DFT results

formula & symmetry & system & measured & method & remark & result \\
\hline
tetragonal Co$_{3}$Ru$_{2}$ & P4/mmm, No. 123 & - & - & r²SCAN & - & ρ 10.55 g/cc; average nearest-neighbour interatomic distance 2.527 Å; lattice parameter along the a axis 2.597 Å; c lattice constant 17.69 Å; ⟨d⟩ from the Ru site to its 12 NNs 2.580 Å \\
CuV3O8 & C2/m & +1% biaxial strain in the (010) plane, other dimensions held & - & PBEsol+DMFT & - & largest persistent d-electron local moment in the paramagnet 0.956 Bohr magnetons; largest equal-time local magnetic moment of any d shell 1.569 Bohr magnetons \\
orthorhombic Nb$_{4}$WCr$_{3}$N$_{4}$ & Amm2, No. 38 & uniaxial ε_[100] = +1%, ε$_{⊥}$ = 0 & - & r²SCAN & - & D(E) averaged from about 0.4 eV below to about 0.4 eV above E$_{F}$ 0.357 states/eV per atom; E(ε) − E(0) 2.064 meV per atom; axial stress under uniaxial loading (tensile positive) 5.625 GPa \\
rhombohedral In$_{6}$AlP$_{5}$Sb$_{2}$ & R3m, No. 160 & +1.2% equibiaxial strain in (0001) & - & PBEsol & - & computed bandgap 0.00 eV \\
rhombohedral Rh$_{3}$Pb$_{2}$S$_{2}$ & R-3m, No. 166 & under biaxial strain of +1.6% in the (0001) plane, other dimensions fixed & - & rVV10+SOC & - & D(E) averaged from about 0.2 eV below to about 0.2 eV above E$_{F}$ 0.592 states/eV per atom \\
trigonal HfZrSi$_{2}$C$_{4}$ & P3m1, No. 156 & +4.5% equibiaxial strain in (0001) & - & LDA & - & computed smallest valence-to-conduction band gap at the same k-point 1.160 eV \\
monoclinic InNbP$_{2}$O$_{8}$ & C2/m, No. 12 & - & - & PBEsol & - & enthalpy of formation -2.27 eV/atom \\
monoclinic Sc$_{6}$Zn$_{6}$SnGe$_{2}$ & C2/m, No. 12 & - & - & r²SCAN & - & volume 18.1 A^3/atom \\
orthorhombic Zr$_{4}$C$_{2}$NO & Cmmm, No. 65 & - & - & r²SCAN & - & volume 12.6 A^3/atom \\
tetragonal VGeO$_{4}$ & I4$_{1}$md, No. 109 & - & - & PET-OMat-S (machine-learned potential) & - & volume 10.0 A^3/atom \\
rhombohedral AgCuCl$_{6}$ & R-3, No. 148 & pressurized to 4.5 GPa & - & CHGNet 0.3.0 (machine-learned potential) & - & volume 19.5 A^3/atom \\
Pb3Zn4Te7 & Cm & - & - & BEEF-vdW & - & hole conductivity effective mass (directional harmonic mean) 0.688 m_e \\
CsCl-type cobalt monosilicide & - & -3% equibiaxial strain in (001) & - & r2SCAN-L & - & D(E) averaged from about 0.2 eV below to about 0.2 eV above E$_{F}$ 0.451 states/eV per atom; ⟨v$_{F}$⟩ 4.066 10⁵ m/s; DOS spin polarization near E$_{F}$ -25.49 %; maximum site-projected spin moment 0.595 Bohr magnetons; avg. in-plane stress (+ = tension) -0.236 GPa \\
trigonal BaAlAsPO$_{8}$ & P3m1, No. 156 & sheared by +1.8% between the [1-100] and [0001] axes & - & HSE06 & - & D(E) averaged from about 0.4 eV below to about 0.4 eV above E$_{F}$ 0.436 states/eV per atom; E(ε) − E(0) -0.179 meV per atom; tangential stress 0.130 GPa \\
cubic Sr$_{2}$ZrRuO$_{6}$ & Fm-3m, No. 225 & - & - & MACE-MPA-0 (machine-learned potential) & - & volume 13.6 A^3/atom \\
orthorhombic dilanthanum tritelluride (La$_{2}$Te$_{3}$) & Fddd, No. 70 & - & - & MGGAC & - & m$_{e}$* 0.46 m_e \\
trigonal Cr$_{2}$S$_{3}$Se & P3m1, No. 156 & -0.5% equibiaxial strain in (0001) & - & r2SCAN+rVV10 & - & computed smallest valence-to-conduction band gap at the same k-point 0.559 eV \\
CsCl-type lead monosulfide & - & pressurized to 6 GPa & - & PBEsol & doubtful & D(E) averaged from about 0.2 eV below to about 0.2 eV above E$_{F}$ 0.394 states/eV per atom \\
TaMo3 & Immm & +2% uniaxial strain along [001], other dimensions held & - & r²SCAN & - & average nearest-neighbour interatomic distance 2.761 Å; shortest Ta nearest-neighbour distance 2.761 Å; maximum distance from Ta to its first-shell neighbors 2.827 Å \\
rhombohedral AlBN$_{2}$ & R3m, No. 160 & at the lattice parameters of GaBN$_{2}$ & - & HSE06 & - & computed smallest valence-to-conduction band gap at the same k-point 5.320 eV \\
C20H14S2 & P21/c & at 4 GPa & - & HSE06+D3 & - & computed smallest valence-to-conduction band gap at the same k-point 1.420 eV \\
Co2Pd5Ni5 & C2/m & - & - & PBEsol & - & volume 12.3 A^3/atom \\
LaIr2Zn2 & I4/mmm & +1.8% shear strain between [100] and [001] & - & HISS & - & D(E) averaged from about 0.2 eV below to about 0.2 eV above E$_{F}$ 0.279 states/eV per atom; E(ε) − E(0) 0.513 meV per atom; tangential stress 0.449 GPa \\
monoclinic ruthenium tetraoxide (RuO$_{4}$) & C2/c, No. 15 & pressurized to 2 GPa & - & TASK & - & computed bandgap 3.10 eV \\
orthorhombic Ga$_{4}$N$_{2}$AsSb & Pmm2, No. 25 & - & - & PBEsol & - & enthalpy of formation -0.03 eV/atom \\
cubic Ag$_{2}$ZnO$_{4}$ & Fd-3m, No. 227 & at the lattice parameters of Cu$_{2}$ZnO$_{4}$ & - & LDA & doubtful: a missing or small moment may come from starting with too little spin, or none & D(E) averaged from about 0.4 eV below to about 0.4 eV above E$_{F}$ 0.977 states/eV per atom \\
orthorhombic RhAsS & Pmn2$_{1}$, No. 31 & - & - & GW (G0W0@HSE06) & - & E$_{onset}$ (α = 10 μm⁻¹) 2.255 eV; optical reflectance for 589 nm light 42.78 %; real part of the complex refractive index at 589 nm 4.772; extinction coefficient k at 589 nm 0.207; real part of the complex refractive index at 193 nm 1.938; extinction coefficient k at 193 nm 2.615 \\
VTi5Al2 & R-3m & - & - & HSE06 & - & magnetization M 0.53 Bohr magnetons per atom \\
trigonal LaLuCu$_{2}$O$_{4}$ & P-3m1, No. 164 & - & - & PBEsol & - & volume 16.1 A^3/atom \\
orthorhombic-I zirconium(IV) oxide & Pbca, No. 61 & -1.6% equibiaxial strain in (001) & unstrained ZrO2 (monoclinic, P21/c): smallest direct gap = 5.3 eV (electron energy loss spectroscopy) & r2SCANh & - & computed smallest valence-to-conduction band gap at the same k-point 5.299 eV \\
C14H8Se2 & P21/c & - & - & evGW@r2SCAN & - & computed smallest valence-to-conduction band gap at the same k-point 4.595 eV \\
tetragonal Ta$_{3}$PdNi$_{2}$ & P4/mmm, No. 123 & - & - & HSE06 & - & min. optical phonon freq. at Γ (imag. as negative) 74.22 cm⁻¹ \\